We ran r2SCAN on MoAc$_2$O$_6$ [I4$_1$/acd, #142] and found that its volume is 16.4 Å3/atom. We ran r2SCAN+rVV10 on NbAsO$_3$ [Immm, #71] and found that its volume is 11.7 Å3/atom. We ran r2SCAN+rVV10 on CrHfTe4 [P2/m] and found that its volume is 28.5 Å3/atom. When ZnLaSiSb [P4/nmm, #129] is calculated with r2SCAN+rVV10, the volume is 23.2 Å3/atom. When CoW$_2$MgP$_4$ [P3m1, #156] is calculated with r2SCAN+rVV10, the volume is 14.5 Å3/atom. We ran r2SCAN on Be$_3$CaO$_4$ [P$\bar{6}$2c, #190] and found that its volume is 9.8 Å3/atom. When Fe6Zn [C2/m] is calculated with r2SCAN, the volume is 12.0 Å3/atom. When AlBN$_2$ [Cmc2$_1$, #36] is calculated with r2SCAN, the volume is 9.6 Å3/atom. We ran HSE06+D3 on CrGa$_3$Te$_6$ [P2$_1$/m, #11] and found that its volume is 28.7 Å3/atom. We ran r2SCAN on W$_2$In$_2$O$_5$ [P2$_1$/c, #14] and found that its volume is 14.9 Å3/atom. We ran r2SCAN+rVV10 on Mg$_4$Si$_2$O$_8$NH$_3$ [Cm, #8] and found that its volume is 12.8 Å3/atom. When GdTe$_2$ [P4/nmm, #129] is calculated with r2SCAN, the volume is 29.8 Å3/atom. We ran r2SCAN on Li3ScP2 [P-3m1] and found that its volume is 14.7 Å3/atom. When CrCoIrPdPtZn3 [Pmma] is calculated with r2SCAN, the volume is 13.3 Å3/atom. We ran r2SCAN on V$_3$CP [Pnma, #62] and found that its volume is 11.3 Å3/atom. Measurements on FeB (Pnma) find a volume of 8.23 Å³/atom (300 K, diffraction). We ran PBEsol on FeB [Cmcm, #63] and found that its volume is 7.7 Å3/atom. We ran r2SCAN+U on InMnYO$_5$ [Pnma, #62] and found that its volume is 11.8 Å3/atom. We ran r2SCANh on HfMgLu$_2$O$_6$ [P2$_1$/c, #14] and found that its volume is 11.7 Å3/atom. We ran PBEsol on CaSr$_2$Se [P4/nmm, #129] and found that its volume is 39.0 Å3/atom. We ran r2SCAN on Sr$_6$O$_{14}$ [C2/m, #12] and found that its volume is 15.8 Å3/atom. When VNbSrO$_6$ [C2/c, #15] is calculated with r2SCAN, the volume is 14.2 Å3/atom. We ran r2SCAN+rVV10 on Hg$_3$MgO$_4$ [C2, #5] and found that its volume is 14.3 Å3/atom. When RuSiO$_6$ [P$\bar{3}$, #147] is calculated with r2SCAN+U+rVV10, the volume is 15.2 Å3/atom. When Ru$_2$TiO$_7$ [P2$_1$2$_1$2, #18] is calculated with r2SCAN+rVV10, the volume is 10.4 Å3/atom.